ordered Si0.625Ge0.375 (space group #215), -1% biaxial strain in the (110) plane / PET-OMat-S (machine-learned potential) / average volume per atom 21.2 Å³ per atom
YTaO4 (space group I-4m2), +0.8% biaxial strain in the (001) plane / DFT-r2SCAN / unit-cell parameter a 4.026 Å / lattice parameter c 10.99 Å / crystal density 6.226 g cm⁻³ / mean nearest-neighbour distance 2.019 Å / shortest bond length from Y to its first coordination sphere 2.160 Å / maximum first-shell Y–neighbour separation r_max 2.160 Å; vs measured: unstrained YTaO4 (phase not stated): density 7.5 g/cm³ (Nb-activated phosphor)
CHfNTi (space group #123), +1.5% biaxial strain in the (001) plane / optB88-vdW / density of states N(E) averaged over approximately EF ± 0.2 eV 0.299 states/eV per atom / ⟨vF⟩ 6.536 10⁵ m/s / E_strain 9.711 meV atom⁻¹ / mean in-plane stress σ∥ (positive = tensile) 9.021 GPa
F7Rb3Ti (space group #127), on the lattice of Cs3TiF7 / DFT-r2SCAN / theoretical band-gap energy 3.80 eV
wurtzite boron nitride, +0.75% biaxial strain in the (0001) plane / mBJ / electron effective mass 0.44 m_0
Al4FeHgSe8 (space group #216) / DFT-PBEsol / unit-cell parameter a 10.68 Å / crystal density 5.432 g cm⁻³ / mean nearest-neighbour distance 2.508 Å
ordered W0.5Mo0.5S2 (space group #160), -1.5% uniaxial strain along [1-100] / GFN1-xTB (tight binding) (remark: doubtful: it relaxed to a cell whose proportions differ from the given one's by over 8%) / average volume per atom 17.0 Å³ per atom
Bi3Mn2Rh2Sb (space group #6) / DFT-r2SCAN / net spin moment 0.00 μB per atom
HfO9Sr3Zr2 (space group #123) / DFT-PBEsol / electron effective mass 0.49 m_0
NaSnZn (space group #194) / DFT-PBE / average volume per atom 23.2 Å³ per atom
HfMoN3Zr (space group #156), +2.4% biaxial strain in the (0001) plane / MACE-MPA-0 (machine-learned potential) / average volume per atom 11.7 Å³ per atom
Rh2Si2Th (space group #139), +1.2% biaxial strain in the (100) plane / DFT-r2SCAN / lowest optical phonon frequency at Γ (imaginary shown as negative) 109.8 cm-1
Pt2GeSi (space group P21/m) / DFT-PBE / average volume per atom 16.2 Å³ per atom
LiAgCl2 (space group I41/amd) / rev-vdW-DF2 / hole eff. mass (directional harmonic avg.) 0.618 m_0
barium iron tantalate (space group #123) / DFT-r2SCAN (remark: not the ground state) / average volume per atom 13.5 Å³ per atom
PtMn3 (space group Pm-3m) / DFT-PBE (remark: not the ground state) / average volume per atom 12.1 Å³ per atom; vs measured: volume 14.08 Å³/atom (diffraction)
B4Co2Mo (space group #71), -1.5% biaxial strain in the (010) plane / AM05 / average volume per atom 7.8 Å³ per atom; vs measured: unstrained B4Co2Mo (Immm): volume 8.34 Å³/atom (diffraction)
MnO3Sb (space group #160), -2% biaxial strain in the (0001) plane / revTPSS / net spin moment 0.80 μB per atom
Co5La3O14Zr (space group #1) / PBE+U / largest local magnetic moment (spin contribution) 3.000 μB
HfN4NbTa2 (space group #187), P-6m2 order with 20% unlike pairs / DFT-r2SCAN (remark: doubtful: it includes the strain energy of another functional's geometry) / formation energy from the elements -1.40 eV per atom
As4IN (space group #156) / DFT (LDA) / density of states N(E) averaged over approximately EF ± 0.4 eV 0.325 states/eV per atom
Al2SbAs (space group P-4m2) / PBEsol0 / theoretical lowest direct band-gap energy E_dir 1.996 eV
CdCu3O8SiSn (space group #160), -3% biaxial strain in the (0001) plane / DFT-PBEsol / net spin moment 0.21 μB per atom
calcium metavanadate (space group #225) / PET-MAD-S 1.6+D3(BJ) (machine-learned potential) / average volume per atom 11.2 Å³ per atom